{"compound": "Ag3PO4", "space_group": "P-43m", "method": "WC", "volume per atom [A^3/atom]": 14.1, "experiment": "Ag3PO4 (P-43n): volume 13.68 Å³/atom (diffraction)"}
{"compound": "Pb₂Sc₂O₅", "space_group": "C2/m", "method": "DFT-r2SCAN", "effective mass of electrons [m_e]": 0.80}
{"compound": "TiPd₂", "space_group": "I4/mmm", "system": "ε_[100] = -3%, uniaxial", "method": "DFT-PBEsol", "volume per atom [A^3/atom]": 14.9}
{"compound": "MgCdZnHgTe4", "space_group": "Pmm2", "system": "-2% uniaxial strain along [010]", "method": "mBJ", "theoretical Eg (direct) [eV]": 1.435}
{"compound": "NiCu₃Al₃", "space_group": "R3m", "method": "MACE-MPA-0 (machine-learned potential)", "c44 [GPa]": 46.92, "Poisson's ratio (Hill)": 0.336, "longitudinal sound velocity vl (polycrystalline) [km/s]": 5.467, "speed of sound (shear waves, polycrystal) [km/s]": 2.720, "ΘD (elastic) [K]": 383.3}
{"compound": "ScLiO₂", "space_group": "P6₃/mmc", "method": "DFT-PBEsol", "remark": "doubtful: two programs disagree under PBEsol", "lowest ω_opt(Γ) (< 0 if imaginary) [cm-1]": -134.2}
{"compound": "BaCaSn₂O₆", "space_group": "P4/mmm", "method": "DFT-PBEsol", "remark": "doubtful", "hole effective mass mh* harmonically averaged over directions [m_e]": 0.985}
{"compound": "Co₃GeTe₄", "space_group": "I4̄2m", "system": "FM", "method": "DFT-r2SCAN", "volume per atom [A^3/atom]": 26.8}
{"compound": "LaTa₂Fe₃", "space_group": "P4/mmm", "system": "antiferromagnetic order between adjacent (110) planes", "method": "DFT-PBEsol", "mass per unit volume [g/cc]": 11.86, "nearest-neighbor distance averaged over all atoms [Å]": 2.611}
{"compound": "Eu₂MnH₆", "space_group": "P3̄m1", "method": "DFT-r2SCAN", "remark": "doubtful: it relaxed to a cell whose proportions differ from the given one's by over 8%", "formation energy [eV per atom]": -0.48}
{"compound": "Ti5NbIr6", "space_group": "Immm", "method": "DFT-r2SCAN", "cell parameter a [Å]": 4.185, "lattice parameter b [Å]": 7.023, "c lattice constant [Å]": 12.24, "mass per unit volume [g/cc]": 13.72, "nearest-neighbor distance averaged over all atoms [Å]": 2.625}
{"compound": "Mn₆Fe₃Co₂Ni", "space_group": "Cc", "method": "DFT-HSE06", "electronic density of states near the Fermi level (within about 0.4 eV) [states/eV per atom]": 0.805}